Simulation summary

GW (G0W0@r2SCAN) gives defect chalcopyrite In₂HgSe₄ a calculated E_gap of 1.64 eV. In experiments on it, the band gap is 1.45 eV.